TM predicts that NbIr3Si4 [R3] has a theoretical VBM–CBM gap of 0.00 eV.
HISS predicts that Mg3La [Fm-3m] has a theoretical VBM–CBM gap of 0.00 eV. Experiment gives it a band gap of 0 eV (a metal, no gap).
DD-r²SCANH predicts that triclinic CdZn3Mg2S2Se4 [#1] has a theoretical VBM–CBM gap of 3.51 eV.
rSCAN predicts that tetragonal ordered AlAs0.5Sb0.5 [#115] (-2.4% biaxial strain in the (001) plane) has a theoretical VBM–CBM gap of 1.04 eV.
HISS+SOC gives In2AsSb [Pmn21] a theoretical VBM–CBM gap of 0.17 eV. Measurements on InAs0.50Sb0.50 (alloy, zinc blende, F-43m) find a band gap of 0.11 eV (film, 5 K, magneto-infrared transmission).
HSE06 hybrid DFT predicts that Cr3Si-type PtV3 (+1.5% uniaxial strain along [110], other dimensions held) has a theoretical VBM–CBM gap of 0.00 eV. When unstrained PtV3 (Pm-3n) is measured, the band gap is 0 eV (a metal, no gap).
DD-r²SCANH predicts that monoclinic ordered Pb2CdS1.5Se1.5 [#12] has a theoretical VBM–CBM gap of 1.04 eV.
HISS gives trigonal Ga2AlAsBi2 [#156] a theoretical VBM–CBM gap of 0.00 eV.
HSE06 hybrid DFT gives hexagonal molybdenum gold carbide Mo2AuC [#194] (on the lattice of Nb2AuC) a theoretical VBM–CBM gap of 0.00 eV.
HSE06 hybrid DFT gives tetragonal Pt-Au-Zn compound Pt2AuZn3 [#123] (at 1.5 GPa) a theoretical VBM–CBM gap of 0.00 eV.
DD-r²SCANH predicts that tetragonal scheelite VBiO4 has a theoretical VBM–CBM gap of 3.52 eV.
HSE06 hybrid DFT predicts that Ca5Se4Te [I4/m] (-1% biaxial strain in the (001) plane) has a theoretical VBM–CBM gap of 2.79 eV.
HSE06 hybrid DFT gives orthorhombic tantalum niobium arsenide TaNb2As5 [#36] a theoretical VBM–CBM gap of 0.00 eV.
HSE12 predicts that tetragonal strontium palladium phosphide SrPdP [#109] (-0.5% uniaxial strain along [100]) has a theoretical VBM–CBM gap of 0.00 eV.
HSE06 hybrid DFT gives orthorhombic LaInO3 [Pnma] a theoretical VBM–CBM gap of 4.34 eV.
HSE06 hybrid DFT gives orthorhombic Mg2GeO4 [#74] (on the lattice of Mg2ZrO4) a theoretical VBM–CBM gap of 3.89 eV. In experiments on Mg2GeO4 (spinel, Fd-3m), the optical gap is 5.1 eV (film, spectroscopic ellipsometry).
WC gives tetragonal Ti-Au compound Ti3Au [#123] (-1% biaxial strain in the (001) plane) a theoretical VBM–CBM gap of 0.00 eV. Experiment gives unstrained Ti3Au (A15, Pm-3n) a band gap of 0 eV (a metal, no gap).
DFT-LDA predicts that MnP-type PtGe [#62] has a theoretical VBM–CBM gap of 0.00 eV. In the lab, it shows a band gap of 0 eV (a metal, no gap).
r2SCAN meta-GGA gives orthorhombic Al2Ga2N3P [#35] a theoretical VBM–CBM gap of 0.46 eV.
DD-r²SCANH+SOC predicts that rhombohedral La2SeF2Cl2 [#166] (+1.2% uniaxial strain along [1-100]) has a theoretical VBM–CBM gap of 4.55 eV.
PBEsol+DMFT predicts that orthorhombic Y-Rh-Ga compound YRh2Ga2 [#69] has a theoretical VBM–CBM gap of 0.00 eV.
DD-r²SCANH predicts that NaCN phase III has a theoretical VBM–CBM gap of 9.86 eV.
GW (G0W0 from HSE06) gives rhombohedral potassium nitride KN3 [#166] a theoretical VBM–CBM gap of 7.37 eV.
DFT-LDA predicts that rhombohedral yttrium tungsten nitride YWN3 [#161] (at 10 GPa) has a theoretical VBM–CBM gap of 1.53 eV.